Crystal, Symmetry, System, Functional, Theoretical E_g^dir [eV], experimental value
Al3B2As5, Imm2, -, HSE06, 1.464, -
In2Ga2PSb3, P3m1, "(11-20) surface, d_slab = 4.3 Å", HISS+SOC, 2.161, -
ScI3 (scandium(III) iodide), R-3, -, HSE06+D3, 3.397, -
Na2CrO4 (sodium chromate(VI)), I-42m, "(100) surface, d_slab = 8.3 Å", HSE06, 4.302, -
alpha-dimagnesium tricarbide, -, -, LDA, 2.632, -
Cu2GeS3, Cmc21, "(100) surface, 11.0 Å film", HISS, 2.497, "bulk Cu2GeS3 (Cc): band gap 1.65 eV (powder, 295 K, quantum-efficiency edge)"
InGa2Al2Sb5, Cm, "(010) surface, 6.6 Å film", HSE06, 0.929, -
In2Ga3P4As, Imm2, "(100) surface, 6.0 Å film", PBEsol, 0.785, -